Calculations on cubic Dy6Ni16Si7 in Fm-3m, no. 225 (compare: mixture) with RPBE (remark: 4f levels left out) yield a V0 (RPBE) of 14.43 A^3/atom and a formation energy computed using the RPBE functional of -0.648 eV atom⁻¹.

Calculations on Mo5SiSb2 in I4/mcm (compare: mixture) with RPBE yield a V0 (RPBE) of 16.79 A^3/atom and a formation energy computed using the RPBE functional of 0.107 eV atom⁻¹.

Calculations on ZrPtGe in Pnma (compare: structure) with RPBE yield a V0 (RPBE) of 17.71 A^3/atom and a formation energy computed using the RPBE functional of -0.966 eV atom⁻¹. Measurements on it find a volume of 16.91 Å³/atom (295 K, diffraction).

Calculations on orthorhombic Pt3P2 in Ibam, no. 72 (compare: mixture) with RPBE yield a V0 (RPBE) of 16.05 A^3/atom and a formation energy computed using the RPBE functional of -0.365 eV atom⁻¹.

With RPBE, we obtain for CrOBr in Pmmn (compare: mixture) a V0 (RPBE) of 22.06 A^3/atom, a formation energy computed using the RPBE functional of -1.340 eV atom⁻¹ and a highest RPBE on-site magnetic moment of 2.47 μ_B. Measurements on it find a volume of 17.40 Å³/atom (diffraction).

With RPBE, we obtain for cubic NdNi4In in F-43m, no. 216 (compare: mixture) (remark: 4f levels left out) a V0 (RPBE) of 15.77 A^3/atom and a formation energy computed using the RPBE functional of -0.297 eV atom⁻¹.

With RPBE, we obtain for trigonal TiRe4OsN2 in P-3m1, no. 164 (compare: mixture) a V0 (RPBE) of 12.42 A^3/atom and a formation energy computed using the RPBE functional of -0.315 eV atom⁻¹.

Calculations on PdBi2 in I4/mmm (compare: structure) with RPBE yield a V0 (RPBE) of 26.31 A^3/atom and a formation energy computed using the RPBE functional of -0.196 eV atom⁻¹. Experiment gives it a volume of 24.46 Å³/atom (diffraction).

With RPBE, we obtain for cubic Nd6Cu16Al7 in Fm-3m, no. 225 (compare: mixture) (remark: 4f levels left out) a V0 (RPBE) of 17.75 A^3/atom and a formation energy computed using the RPBE functional of -0.317 eV atom⁻¹.